PbMg2S2Se in P3m1 was studied in GGA-PBE, where its directionally averaged hole effective mass (harmonic mean) equals 1.151 m₀.
Within GGA-PBEsol, BaPbHf2O6 (barium lead hafnium oxide) in P4/mmm (-1.5% equibiaxial strain in (001)) (remark: without LO-TO splitting) is found to have a maximum zone-center phonon frequency (no LO-TO splitting) of 739 1/cm.
full-Heusler AlRu2Ta (P = 5 GPa) was studied in PET-OMat-S (machine-learned potential), where its lowest zone-center optical phonon frequency (negative if imaginary) equals 176.8 1/cm.
niobium mononitride (NbN) in P6_3mc was studied in GGA-PBE (remark: doubtful: it includes the strain energy of another functional's geometry), where its energy relative to the rock-salt phase equals 212.7 meV/atom.
ordered CdSe0.5Te0.5 in P3m1 was studied in PBE+D3+U (remark: without LO-TO splitting), where its maximum zone-center phonon frequency (no LO-TO splitting) equals 175 1/cm.
A sheet of Nb2Se2STe (+2% uniaxial strain in its plane, at right angles to a shortest lattice vector, other dimensions held) was studied in GGA-PBEsol (remark: doubtful), where its WF equals 5.35 eV.
ordered WS1.5Se0.5 in Pmm2 was studied in PET-OMAD-S+D3(BJ) (machine-learned potential), where its atomic volume equals 17.1 Å^3/atom.
Within PW91, intermetallic Pd3AuSn2 in P-3m1 (uniaxial strain ε = +2% along [1-100]) is found to have a density of states within about 0.2 eV of the Fermi energy of 0.331 states/eV per atom, an energy relative to the unstrained structure of 1.316 meV/atom and a uniaxial stress (tension positive) of 1.052 GPa.
titania (TiO2) in P4_2/mnm (with the lattice vectors of SnO2) was studied in GGA-PBEsol, where its elastic stiffness c33 equals 235.7 GPa, its elastic stiffness c44 equals 83.84 GPa, its isotropic Poisson ratio (VRH) equals 0.171, its longitudinal wave velocity of the polycrystalline aggregate equals 7.190 km/s, its transverse wave speed cT in a polycrystalline solid equals 4.529 km/s and its Debye characteristic temperature from elastic data equals 644.4 K. In the lab, unstrained TiO2 (P42/mnm) shows a C44 of 123.8 GPa (single crystal, 300 K). In the lab, unstrained TiO2 (rutile, P42/mnm) shows a C33 of 484 GPa (single crystal, 293 K), a Poisson's ratio of 0.27 (ceramic, fully dense), a longitudinal speed of sound of 9.26 km/s (polycrystal, Hill average from single-crystal data), a transverse speed of sound of 5.4 km/s (single crystal) and a Debye temperature of 760 K.
Within GGA-PBE, intermetallic PtAu in P4/mmm (+1% equibiaxial strain in (110)) is found to have a density of states within about 0.2 eV of the Fermi energy of 0.799 states/eV per atom, a mean Fermi velocity ⟨vF⟩ of 4.881 10⁵ m/s, an energy relative to the unstrained structure of 0.760 meV/atom and a mean biaxial stress (tension positive) of 0.564 GPa.
Within GGA-PBE, AgBiNb2O6 in Pmm2 (remark: doubtful: it relaxed to a cell whose proportions differ from the given one's by over 8%) is found to have an atomic volume of 13.7 Å^3/atom.
SnTiS3Se in P3m1 (+0.8% equibiaxial strain in (0001)) was studied in HSE (remark: doubtful: the step to a band edge, which was taken from another method's bands, may not hold here), where its calculated smallest valence-to-conduction band gap at the same k-point equals 0.921 eV.